First-principles data

formula; symmetry; case; theory; volume [A^3/atom]; experiment
ThFe2; Fd-3m; at 9 GPa; MACE-MPA-0 (machine-learned potential); 15.8; ThFe2 (I4/mmm) at ambient pressure: volume = 26.69 Å³/atom (diffraction)
GeSi5N8; Pm, #6; -0.8% biaxial strain in the (001) plane; GFN1-xTB (tight binding); 11.5; -
Co2P; Fm-3m; -; LDA; 10.8; Co2P (Pnma): volume = 10.92 Å³/atom (diffraction)
ZrO2 (zirconia); Fm-3m, #225; at 16 GPa; optB88-vdW; 10.5; ZrO2 (Fm-3m) at ambient pressure: volume = 11.34 Å³/atom (diffraction)
In4AlSbPAs5; Cm; -; PET-MAD-S 1.6 (machine-learned potential); 27.8; -
Al3NAs2; P3m1, #156; -; PBE; 18.8; -
GaSb (gallium antimonide); Immm, #71; -; PBE; 24.3; -
CuPt; P3m1, #156; -; PBE; 14.1; -
Ge4As2BrI; Cm, #8; -; PET-MAD-S 1.6 (machine-learned potential); 25.0; -
Al3GaS4; I-42m, #121; at 5 GPa; rev-vdW-DF2; 18.6; -
CdPbTe2; R-3m, #166; +1.5% biaxial strain in the (0001) plane; PBEsol; 30.5; -
NiPt2CoSi4; Pm, #6; +4.5% biaxial strain in the (001) plane; PBE; 14.3; -
Zn3CdO4; P1, #1; P1 order with 42% unlike pairs; MACE-MPA-0+D3(BJ) (machine-learned potential); 13.2; -
Mg2HgZnO4; P4/mmm; +1% biaxial strain in the (100) plane; r2SCAN; 11.3; -
Ti3C2F; P-4m2, #115; -; PBE; 11.7; -
Mg3CdO4; P4mm, #99; -; PBE+D3(BJ); 12.3; -